NiPt$_{2}$Cu$_{2}$Ga (#10) / PBEsol+DMFT / calculated VBM–CBM gap: 0.00 eV
η-Ti$_{3}$N$_{2}$ (#166) / HSE06 / average DOS within approximately ±0.2 eV of the Fermi level: 0.258 states/eV per atom / modulus of rigidity (Hill average): 161.5 GPa / isotropic Young's modulus in the Voigt–Reuss–Hill (VRH) scheme: 395.0 GPa / elastic modulus C$_{11}$: 477.9 GPa / elastic modulus C$_{12}$: 100.1 GPa / elastic modulus C$_{13}$: 124.7 GPa
WO3 (P-421m), -2.25% biaxial strain in the (100) plane, other dimensions held / vdW-DF-C09 (remark: doubtful: the cells may differ in a second way, such as a distortion that only some of them made, so their differences needn't come from the stated change) / elastic strain energy: -2.801 meV per atom
Ag$_{2}$PS$_{3}$ (#44) / PBEsol / average volume per atom: 20.6 Å3/atom; vs measured: Ag2PS3 (P212121): volume = 20.21 Å³/atom (diffraction)
MnPtNi$_{4}$ (#65), -0.75% [100] uniaxial strain / r2SCAN (remark: without LO-TO splitting) / ω$_{max}$(Γ): 267 1/cm
ordered Hf$_{0.5}$Zr$_{0.5}$B$_{2}$ (#191) / PBEsol / average DOS within approximately ±0.2 eV of the Fermi level: 0.096 states/eV per atom / modulus of rigidity (Hill average): 251.2 GPa / isotropic Young's modulus in the Voigt–Reuss–Hill (VRH) scheme: 569.0 GPa / elastic modulus C$_{11}$: 609.5 GPa / elastic modulus C$_{12}$: 60.08 GPa / elastic modulus C$_{13}$: 130.0 GPa; vs measured: Hf0.5Zr0.5B2 (alloy, P6/mmm): Young's modulus = 528.2 GPa (98% dense, micro-indentation)
Zn$_{2}$HfO$_{4}$ (#12), (010)-plane biaxial strain: +1%, cell clamped out of plane / DD-RSH-CAM+SOC / calculated VBM–CBM gap: 6.06 eV
ordered Cd$_{0.2}$Hg$_{0.8}$S (#82) / PET-OMAD-S (machine-learned potential) / average volume per atom: 25.2 Å3/atom
Li2BaSe2 (I4/mmm) / PBEsol+D3(BJ) / average volume per atom: 21.4 Å3/atom
AgZr$_{4}$InC$_{2}$ (#187) / HSEsol / average volume per atom: 17.4 Å3/atom
InGa$_{2}$NAs$_{2}$ (#44) / HSE06 / average volume per atom: 20.0 Å3/atom
Sr$_{2}$AlNbO$_{6}$ (#87), -2.4% [110] uniaxial strain / r2SCAN (remark: doubtful) / average volume per atom: 11.7 Å3/atom
ordered Sr$_{2}$Mg$_{0.5}$Zn$_{0.5}$AlIn$_{2}$ (#1) / r²SCAN+D3(BJ) / average volume per atom: 27.3 Å3/atom
Ag$_{6}$Ga (#12) / rev-vdW-DF2 (remark: doubtful: it includes the strain energy of another functional's geometry) / ΔH$_{f}$: -0.01 eV atom⁻¹
NaGeP (#160) / LDA / elastic modulus C$_{13}$: 18.07 GPa / elastic modulus C$_{33}$: 68.40 GPa / elastic modulus C$_{44}$: 17.37 GPa / Hill-averaged Poisson ratio: 0.233 / isotropic aggregate V$_{P}$: 4.973 km s⁻¹ / S-wave velocity of the polycrystalline material: 2.933 km s⁻¹
WAlO$_{4}$ (#65), biaxially strained by -1% in the (001) plane / LDA / average volume per atom: 9.6 Å3/atom; vs measured: unstrained WAlO4 (C2/m): volume = 9.78 Å³/atom (diffraction)
IrPd3Al4 (P4/mmm) / r2SCAN / ΔH$_{f}$: -0.93 eV atom⁻¹
BaHBrCl (#6), biaxially strained by -1% in the (001) plane / r2SCAN / longest center-to-vertex distance in the Ba coordination polyhedron: 4.130 Å / strain component in the direction normal to (001): 0.945 %
ordered Mg$_{0.75}$Cd$_{0.25}$O (#12) / HLE17 / hole effective mass (harmonic mean over directions): 1.445 mₑ
ordered GaP$_{0.8}$Sb$_{0.2}$ (#160) / PBEsol / ΔH$_{f}$: -0.30 eV atom⁻¹
hexagonal Ga$_{2}$S$_{3}$, biaxially strained by +2% in the (0001) plane / PBEsol / elastic strain energy: 3.283 meV per atom / average in-plane normal stress (+ tensile, − compressive): 1.153 GPa
Co$_{3}$Si (#221), biaxially strained by +1.5% in the (111) plane / TPSS / calculated VBM–CBM gap: 0.00 eV; vs measured: unstrained Co3Si (phase not stated): band gap = 0 eV (metallic, no gap)
LiSr$_{2}$AgO$_{4}$ (#123) / HSE06 / calculated VBM–CBM gap: 2.34 eV
ordered Sn$_{0.5}$Ge$_{0.5}$O$_{2}$ (#13) / HSE06 / calculated lowest direct band-gap energy E$_{dir}$: 3.556 eV
VWP$_{2}$ (#164) / r2SCAN / resistivity–mean free path product in the basal plane: 17.11 10⁻¹⁶ Ω m² / ρ$_{0λ}$ along c: 9.117 10⁻¹⁶ Ω m²
MnGa$_{2}$ (#123) / PBEsol / ΔH$_{f}$: -0.19 eV atom⁻¹
B2 RhIn, biaxially strained by -1.6% in the (110) plane / PBEsol / calculated VBM–CBM gap: 0.00 eV
CuC$_{2}$NH$_{2}$Br (#2) / BEEF-vdW / ΔH$_{f}$: -0.14 eV atom⁻¹
ordered Ca$_{0.5}$Sr$_{0.5}$F (#12) / optB88-vdW / average DOS within approximately ±0.4 eV of the Fermi level: 0.446 states/eV per atom
alpha-Bi$_{2}$O$_{3}$, under an applied pressure of 10 GPa / HSE06 / calculated lowest direct band-gap energy E$_{dir}$: 3.308 eV; vs measured: Bi2O3 (β, tetragonal, P-421c) at ambient pressure: band gap = 2.58 eV
Ga$_{3}$B$_{2}$As$_{4}$Sb (#160) / r2SCAN / lowest q = 0 optical phonon frequency ν$_{opt}$ (minus sign if imaginary): 49.55 1/cm / average κ$_{L}$ at 300 K: 27.20 W m⁻¹ K⁻¹ / 300 K lattice thermal conductivity (LTC) transverse to the c axis: 31.05 W m⁻¹ K⁻¹ / mean phonon thermal conductivity κ$_{ph}$ at 300 K, excluding phonon-isotope scattering: 28.11 W m⁻¹ K⁻¹
In2GaAl2As5 (I-4m2), on the lattice of In2GaAl2P5 / TASK / calculated lowest direct band-gap energy E$_{dir}$: 2.065 eV